Simulation summary

## BiTaC2 in P63mc, #186, on the lattice of BiVC2
PBE+D3(BJ) results
computed band gap: 0.49 eV

## niobium (Nb)
LAK results
volume: 19.3 Å³ per atom
measured: volume 18.07 Å³/atom (diffraction)

## indium monotelluride (InTe), two-dimensional crystal
GGA-PBE results
electron affinity: 4.03 eV

## yttrium scandate (YScO3) in P3m1, #156
GW (G0W0@PBE) results
computed smallest direct gap: 5.939 eV

## cubic cadmium sulfide in F-43m, #216, +2% uniaxial strain along [111]
GGA-PBE results
volume: 26.1 Å³ per atom
measured: unstrained CdS (F-43m): volume 24.81 Å³/atom (diffraction)

## cubic AlBiO3, at 5 GPa
r²SCAN results
mean electron mass: 0.21 electron masses

## ordered Hf0.5Ti0.5O2 in P4/nbm, #125
HSE results
computed smallest direct gap: 4.706 eV

## alumina (Al2O3) in P-3m1, #164
MACE-MPA-0 (machine-learned potential) results
lowest optical phonon at the zone centre (negative if imaginary): 106.0 cm⁻¹